At the r²SCAN level, calcite-type GaBO₃ shows a bulk modulus K of 215 GPa.

According to r²SCAN+U, Cu16In7BO32 (C2) has a bulk modulus K of 158 GPa.

According to r²SCAN, tetragonal CrPd₈ (I4/mmm) has a bulk modulus K of 178 GPa.

According to r²SCAN+rVV10, rhombohedral BiMg₂FeO₆ (R3) has a bulk modulus K of 163 GPa.

According to r²SCAN+rVV10, Fe7Al (I4/mmm) has a bulk modulus K of 178 GPa.

According to r²SCAN, monoclinic KAlTi₃O₈ (Cm) has a bulk modulus K of 150 GPa.

According to PBEsol, tetragonal Sc₅Cu₂Sb (I4/mcm) has a bulk modulus K of 80 GPa.

According to r²SCAN, tetragonal AgHg₂AlS₄ (I4̄2m) has a bulk modulus K of 63 GPa.

According to r²SCAN+D4, rhombohedral Zr₂PSe₂ (R3̄m) has a bulk modulus K of 46 GPa.

According to r²SCAN, Sc4C3 (I-43d) has a bulk modulus K of 118 GPa. In the lab, Sc4C3 (I-43d) shows a bulk modulus of 157 GPa.

According to r²SCAN, triclinic Ag₅Al₄ (P1̄) has a bulk modulus K of 106 GPa.

At the r²SCAN level, hexagonal Ti₄AgC₃ (P6₃/mmc) shows a bulk modulus K of 168 GPa.

At the r²SCAN level, monoclinic Sr₃Ir₂O₇ (P2/c) shows a bulk modulus K of 153 GPa. Experimentally, Sr3Ir2O7 (I4/mmm) has a bulk modulus of 157 GPa (298 K, synchrotron powder XRD in diamond anvil cell).

At the r²SCAN+rVV10 level, Rb6Na4Tl12Pb (Im-3) shows a bulk modulus K of 19 GPa.

According to r²SCAN, orthorhombic TiRhAs (Pnma) has a bulk modulus K of 194 GPa.

According to r²SCAN+U, triclinic Li₅Ni₃Ti₂O₁₀ (P1̄) has a bulk modulus K of 135 GPa.